r²SCAN+SOC run on Li2HgBr4 (Ama2) finished: average volume per atom = 28.8 Å³/atom
PET-MAD-S 1.6 (machine-learned potential) run on Al3 As5 Ga4 P2 (Imm2), at 3 GPa finished: average volume per atom = 21.3 Å³/atom
PET-OMat-S+D3(BJ) (machine-learned potential) run on C2H6Zn (P2_1/c) (remark: doubtful: it relaxed to a cell whose proportions differ from the given one's by over 8%) finished: average volume per atom = 9.7 Å³/atom [measured: volume = 10.61 Å³/atom (150 K, diffraction)]
GGA-PBEsol run on BaEr2PdO5 (Immm) finished: average volume per atom = 14.0 Å³/atom
HSE run on Co3 Cu1 Nb2 (R-3m), +1% biaxial strain in the (10-10) plane finished: average volume per atom = 12.8 Å³/atom
GGA-PBEsol run on Bi1 Er1 Zr1 (P4/nmm) finished: average volume per atom = 26.4 Å³/atom
GGA-PBEsol run on CaZr2Mo (P4/mmm) finished: average volume per atom = 24.1 Å³/atom
MACE-MPA-0 (machine-learned potential) run on Ir1 Ni4 W1 (F-43m), -1% biaxial strain in the (001) plane finished: average volume per atom = 11.9 Å³/atom
PET-OMat-S (machine-learned potential) run on B20 PtAl (P213) finished: average volume per atom = 14.8 Å³/atom
r²SCAN run on ordered TiIn0.5Al0.5 (P4/mmm) finished: average volume per atom = 17.5 Å³/atom
GGA-PBEsol run on Fe3 Ir3 Ni1 (Cmcm) finished: average volume per atom = 12.3 Å³/atom
HSE run on As1 Ba1 Pd1 (P-6m2) finished: average volume per atom = 26.1 Å³/atom
GGA-PBEsol run on Au2 Ge1 O3 (Cc) finished: average volume per atom = 15.0 Å³/atom
PET-MAD-S 1.6 (machine-learned potential) run on Ge4 S1 Se2 Te1 (I-4m2) finished: average volume per atom = 23.0 Å³/atom
r²SCAN+D3(BJ) run on C4H5N3O2 (P1), at 4 GPa finished: average volume per atom = 7.9 Å³/atom [measured: C4H5N3O2 (P1) at ambient pressure: volume = 9.69 Å³/atom (105 K, diffraction)]
r²SCAN+D3(BJ) run on C27H22N2O (P-1), at 1 GPa finished: average volume per atom = 8.3 Å³/atom [measured: C27H22N2O (P-1) at ambient pressure: volume = 9.21 Å³/atom (110 K, diffraction)]
r²SCAN run on A15 Nb3Al (Pm-3n) finished: average volume per atom = 17.4 Å³/atom
BEEF-vdW run on Cu1 Lu1 O2 (P6_3/mmc) finished: average volume per atom = 15.2 Å³/atom
r²SCAN run on B19 MoIr (Pmma) finished: average volume per atom = 14.7 Å³/atom [measured: volume = 14.64 Å³/atom (diffraction)]
r²SCAN run on Ti3GeSi5 (I4mm) finished: average volume per atom = 14.5 Å³/atom
GGA-PBEsol run on Au5 Co1 (P4/mmm) finished: average volume per atom = 16.0 Å³/atom
GGA-PBEsol run on Co3 Ir1 Si8 (Cmmm) finished: average volume per atom = 13.2 Å³/atom
LDA run on carbon dioxide (P4_2/mnm), at 1 GPa finished: average volume per atom = 11.7 Å³/atom [measured: CO2 (Pa-3) at ambient pressure: volume = 14.82 Å³/atom (150 K, diffraction)]
r²SCAN run on Hf1 Sc2 Zn6 Zr3 (I4mm), +1% biaxial strain in the (001) plane finished: average volume per atom = 18.3 Å³/atom